Compound & Symmetry & System & Method & Remark & Calculated VBM–CBM gap [eV] & observed \\
\hline
CdCoF4 & P4/mmm, No. 123 & - & WC & - & 1.27 & - \\
CGe5Si6 & P3m1, No. 156 & +1.6% equibiaxial strain in (0001) & PBEsol & - & 0.00 & - \\
AlAs (aluminum arsenide) & - & - & HSE06 & - & 2.13 & band gap 2.2 eV (0 K) \\
ordered In0.25Ga0.25Al0.5P & P3m1, No. 156 & -1.5% equibiaxial strain in (0001) & PBEsol & - & 1.08 & - \\
Ta2NbSbO10 & Pm & - & HSE06@PBE & - & 2.76 & - \\
SrFe2HfO6 & R3 & +3% biaxial strain in the (0001) plane & optB88-vdW & - & 0.92 & - \\
ClHg2P3 & C2/c, No. 15 & - & LDA & - & 0.98 & - \\
ordered Hf0.5Zr0.5O2 & Pc, No. 7 & under 16 GPa & PBEsol & - & 4.45 & - \\
MgGeO3 (magnesium metagermanate) & R32, No. 155 & - & HSE06 & - & 4.81 & MgGeO3 (Pbca): optical gap 5.68 eV (polycrystal, 295 K, diffuse reflectance) \\
NaNbO2S & P4/mmm, No. 123 & - & LDA & - & 0.82 & - \\
ordered MoS1.25Se0.25Te0.5 & Cm, No. 8 & +0.75% equibiaxial strain in (100) & SCAN & - & 0.56 & - \\
β-molybdenum digermanide & I4/mmm, No. 139 & - & MS2 & - & 0.00 & MoGe2 (phase not stated): band gap 0 eV (metallic, no gap) \\
ordered Ge0.5Si0.5O2 & C2, No. 5 & - & vdW-DF-cx & - & 4.14 & - \\
WSe2 & - & sheet, on the lattice of WS2 & HSE06@PBE & - & 1.91 & - \\
GeSb2SeTe3 & - & sheet, -1% uniaxial strain along a shortest lattice vector & HSE06 & doubtful: the k-points may have missed a band edge, or a crossing of bands & 0.48 & - \\
CdMgSe3Zn & P3m1, No. 156 & - & r²SCAN & - & 1.57 & - \\